Calculated properties

With PBE+U, we obtain for CoSeO3F (P21/c) a mean atomic volume of 13.0 A^3/atom.

Calculations on Pb2SbVO6 (Amm2) (biaxial ε_∥ = +0.75%, (100) plane) with PET-MAD-S 1.6 (machine-learned potential) yield a mean atomic volume of 17.5 A^3/atom.

Calculations on ZnSnAsSb (R3m) (uniaxial strain ∥ [1-100]: -2%) with PBEsol yield a mean atomic volume of 27.5 A^3/atom.

With PBE, we obtain for jadeite (NaAlSi2O6) (C2/c) a mean atomic volume of 10.4 A^3/atom. When it is measured, the volume is 10.02 Å³/atom (2 K, diffraction).

With MACE-MPA-0 (machine-learned potential), we obtain for Au2Mg (I4/mmm) a mean atomic volume of 18.2 A^3/atom.

With PET-OMat-S (machine-learned potential), we obtain for Fe5Pt3Ni2 (P4/mmm) (+1.5% uniaxial strain along [100]) a mean atomic volume of 13.0 A^3/atom.

With PET-OMat-S (machine-learned potential), we obtain for Co3Pd4Ni3 (Cm) (-2.4% uniaxial strain along [100]) a mean atomic volume of 12.7 A^3/atom.

With EAM (force field), we obtain for C15 ZrNi2 a mean atomic volume of 13.4 A^3/atom. When it is measured, the volume is 13.78 Å³/atom (diffraction).